* sodium lanthanum titanate (#123): DFT-PBE bulk modulus B 177 GPa
* 2H-CuGaO2 (P63/mmc): DFT (LDA) softest optical mode frequency at q = 0 (negative if unstable) 51.06 1/cm, mean high-frequency relative permittivity 5.867, n∞ (orientational average) 2.422
* Rb4CuPBr3 (#187): DFT-PBE lattice constant a 10.15 Å, cell parameter along the c axis 4.269 Å, density ρ 2.947 g/cm³, ⟨dNN⟩ 3.141 Å, d_min(Cu–first shell) 2.135 Å, distance from copper to the furthest atom in its first coordination sphere 2.135 Å
* Cu4Co3Ni (P4/mmm): DFT-PBE magnetic moment 0.7 μ_B/atom
* MoW4 (#12): DFT-PBE volume per atom 16 A^3/atom
* HfWO5 (#31): WC (remark: doubtful) harmonic mean of the directional hole effective masses 3.228 mₑ
* SiGe (#15), at 0.5 GPa: GFN1-xTB (tight binding) electron effective mass 0.31 mₑ
* SnMgO2 (P4mm): PBE+D3(BJ) electron effective mass 0.51 mₑ
* Ta4Ru2N3 (#12), +0.75% biaxial strain in the (001) plane: DFT-PBEsol electronic density of states near the Fermi level (within about 0.2 eV) 0.581 states/eV per atom, ΔE vs. the undeformed cell 1.589 meV atom⁻¹, avg. in-plane stress (+ = tension) 3.010 GPa
* beryllium (#194), +0.8% biaxial strain in the (0001) plane: AM05 (remark: doubtful; without LO-TO splitting) highest-frequency Γ mode without LO–TO splitting 803 1/cm
* Sr2HfSnO6 (#87), +3% biaxial strain in the (001) plane: DFT-PBEsol lattice constant a 5.869 Å, cell parameter along the c axis 8.088 Å, density ρ 6.776 g/cm³, ⟨dNN⟩ 2.177 Å, d_min(Hf–first shell) 2.026 Å, distance from hafnium to the furthest atom in its first coordination sphere 2.100 Å
* SrFe2O3 (#65): CHGNet 0.3.0 (machine-learned potential) (remark: doubtful: it relaxed to a cell whose proportions differ from the given one's by over 8%; without LO-TO splitting) highest-frequency Γ mode without LO–TO splitting 519 1/cm
* Pb2HfSnO6 (#25): DFT-PBEsol electron effective mass 0.34 mₑ
* elpasolite cesium lithium lanthanum chloride, +2.25% shear strain between [001] and [110]: vdW-DF-cx (remark: doubtful) harmonic mean of the directional hole effective masses 1.799 mₑ
* Ba2LaRuO6 (#148): DFT-r2SCAN (remark: not the ground state) ΔEf -2.7 eV/atom
* H2CoO2 (#164), -1.6% biaxial strain in the (0001) plane: r2SCAN+rVV10 out-of-plane strain normal to (0001) 1.447 %
* rock-salt yttrium monoselenide (#225): WC volume per atom 23 A^3/atom; vs observed: volume 23.76 Å³/atom (diffraction)
* K2SnGeO4 (#5): DFT (LDA) electron effective mass 1.35 mₑ
* orthorhombic magnesium silicon nitride (#33): DFT-PBEsol harmonic mean of the directional hole effective masses 1.404 mₑ
* Ge2MoCrTe6, nanosheet, -1% biaxial strain in its plane: DFT-PBEsol magnetic moment 0.6 μ_B/atom
* W3MoO12 (#75), +1.5% biaxial strain in the (001) plane, other dimensions held: HSE06@PBE calculated bandgap 1.8 eV
* Mn3Ga (#11), +0.5% biaxial strain in the (010) plane: DFT-PBE (remark: doubtful: the run may have ended in a false, metastable or unconverged electronic or spin state) electronic density of states near the Fermi level (within about 0.2 eV) 0.816 states/eV per atom, largest atomic spin magnetic moment 2.692 μB; vs observed: unstrained Mn3Ga (I4/mmm): ordered moment 3 μB (powder, for Mn, neutron diffraction)
* Zn2SeTe (#160), -2% biaxial strain in the (0001) plane: DFT-PBE (remark: without LO-TO splitting) highest-frequency Γ mode without LO–TO splitting 204 1/cm
* TiGe (#216): GW (G0W0 from PBE) (remark: doubtful: the step to a band edge, which was taken from another method's bands, may not hold here) calculated direct gap Eg,dir 0.441 eV
* indium(II) selenide (#160), +0.75% biaxial strain in the (0001) plane: CHGNet 0.3.0+D3(BJ) (machine-learned potential) volume per atom 29 A^3/atom
* YRe2SiC (Cmcm), +2% biaxial strain in the (001) plane: DFT-PBE electronic density of states near the Fermi level (within about 0.2 eV) 0.480 states/eV per atom, avg. in-plane stress (+ = tension) 5.604 GPa
* spinel manganese(IV) oxide: LDA+U magnetic moment 1.0 μ_B/atom
* AlBN2 (#156), +2.4% uniaxial strain along [0001]: DFT-PBE calculated bandgap 4.0 eV
* PdPtGeSi (#6): PET-OMat-S (machine-learned potential) volume per atom 16 A^3/atom
* Cu2CrOF4 (Cmcm): PBE+U ΔEf -2.0 eV/atom
* tetragonal tungstic oxide (#129), -1.5% biaxial strain in the (110) plane: DFT-PBE lattice constant a 5.332 Å, cell parameter along the c axis 3.924 Å, density ρ 6.902 g/cm³, ⟨dNN⟩ 1.836 Å, d_min(O–first shell) 1.771 Å, distance from oxygen to the furthest atom in its first coordination sphere 1.918 Å; vs observed: unstrained WO3 (P21/c): density 7.16 g/cm³ (specific gravity); unstrained WO3 (P4/nmm): a = 5.303, c = 3.935 Å (diffraction)
* CsNi4F13 (#82): DFT-r2SCAN calculated gap between occupied and unoccupied bands at the sampled k-points (may overestimate the band gap, reported as 0 below 0.1 eV) 1.36 eV